Simulation summary

* hexagonal Ta2N (space group P-31m, No. 162), +2.4% [1-100] uniaxial strain: r2SCAN meta-GGA volume per atom 13.4 Å³/atom
* Ag2ClI (space group P3m1, No. 156): DFT (PBEsol) volume per atom 29.4 Å³/atom
* InAl5As5Sb (space group Cm), -0.8% uniaxial strain along [010]: DFT (PBEsol) volume per atom 24.6 Å³/atom
* LiZn2ScO4 (lithium zinc scandium oxide) (space group I-4, No. 82): HSE06 hybrid DFT volume per atom 12.1 Å³/atom
* Mn-Fe-Ni compound Mn5Fe4Ni (space group P4/mmm, No. 123): optPBE-vdW volume per atom 11.4 Å³/atom
* KYO2 (space group P63/mmc), at 10 GPa: PET-OMat-S (machine-learned potential) volume per atom 14.8 Å³/atom
* ZrTi3Co2Ni2Ge4 (space group Pm, No. 6), P = 4.5 GPa: r2SCAN meta-GGA volume per atom 13.8 Å³/atom
* Ir-Ni compound Ir5Ni (space group Cmmm, No. 65): DFT (PBEsol) volume per atom 13.6 Å³/atom
* LuMoN3 (lutetium molybdenum nitride) (space group Ama2, No. 40): DFT (PBEsol) volume per atom 13.8 Å³/atom
* Rb2CdGeSe4 (space group I-4, No. 82), I-4 site ordering, fraction of unlike pairs = 33%: HSE06 hybrid DFT volume per atom 34.5 Å³/atom
* NbP2 (space group C2/m), +3% biaxial strain in the (001) plane: r²SCAN+D3(BJ)-ATM volume per atom 16.5 Å³/atom
* Be4HgTe5 (space group I-4m2): PET-OMat-S+D3(BJ) (machine-learned potential) volume per atom 24.1 Å³/atom
* CuCoSnSe4 (copper cobalt tin selenide) (space group Imma, No. 74): DFT (PBEsol) volume per atom 20.4 Å³/atom
* Mg-Fe-Pd compound MgFePd6 (space group I4mm, No. 107): PET-OMat-S (machine-learned potential) volume per atom 15.2 Å³/atom
* W3Si2 (space group P4/mbm): r2SCAN meta-GGA volume per atom 14.3 Å³/atom
* Ba3SrPd4Te4 (barium strontium palladium telluride) (space group C2, No. 5): DFT (PBEsol) volume per atom 27.9 Å³/atom
* Mg-Bi compound MgBi (space group P6_3/mmc, No. 194): PET-MAD-S 1.6 (machine-learned potential) volume per atom 27.6 Å³/atom
* Au-Zn compound Au5Zn3 (space group P4/mmm, No. 123), P = 20 GPa: r2SCAN meta-GGA volume per atom 14.5 Å³/atom
* Zr5Se6Te4 (space group P-3m1, No. 164): r²SCAN+rVV10 volume per atom 27.7 Å³/atom
* Ta-Mn-Ir compound Ta5Mn4Ir (space group P4/mmm, No. 123), +1.2% [110] uniaxial strain: PET-OMat-S (machine-learned potential) volume per atom 14.8 Å³/atom
* Cu3AsS4 (space group I-42m), +2.4% biaxial strain in the (100) plane: PET-OMAD-S (machine-learned potential) volume per atom 18.0 Å³/atom; vs measured: unstrained Cu3AsS4 (Pmn21): volume = 18.46 Å³/atom (diffraction)
* TiMn2S6 (titanium manganese sulfide) (space group C2/m, No. 12), P = 2 GPa: r²SCAN+rVV10 volume per atom 18.0 Å³/atom
* Co-Cu-Al compound Co2CuAl3 (space group P4/mmm, No. 123), (100) biaxial strain, ε = +0.75%: BEEF-vdW volume per atom 12.3 Å³/atom
* Mn3Pd3Pt2Ni2 (space group P4mm): HSE06 hybrid DFT (remark: doubtful: it relaxed to a cell whose proportions differ from the given one's by over 8%) volume per atom 14.4 Å³/atom
* C16H11BrO (space group P1, No. 1): HSE06+D3 volume per atom 10.6 Å³/atom
* Ta2Se (tantalum selenide) (space group P4/nmm, No. 129), (001) biaxial strain, ε = -1%: BEEF-vdW volume per atom 19.6 Å³/atom; vs measured: unstrained Ta2Se (P4/nmm): volume = 18.67 Å³/atom (diffraction)
* Co-Pt-Pd compound Co2PtPd (space group Pmmm, No. 47): DFT (PBEsol) volume per atom 12.8 Å³/atom
* Mn-Pt-Ni compound Mn2Pt2Ni5 (space group C2/m, No. 12): DFT (PBEsol) volume per atom 12.1 Å³/atom
* Ga2PAs (space group P4/mmm, No. 123): r²SCAN+D3(BJ) volume per atom 17.6 Å³/atom
* In7GaP5Sb3 (space group R3m), +1.5% biaxial strain in the (0001) plane: MACE-MPA-0+D3(BJ) (machine-learned potential) volume per atom 28.8 Å³/atom
* Cr3Ge (chromium germanide) (space group Fm-3m, No. 225): PET-OMat-S (machine-learned potential) volume per atom 12.8 Å³/atom
* PdNb2S6 (palladium niobium sulfide) (space group C2/m, No. 12), (010) biaxial strain, ε = -1.2%: vdW-DF2 volume per atom 21.4 Å³/atom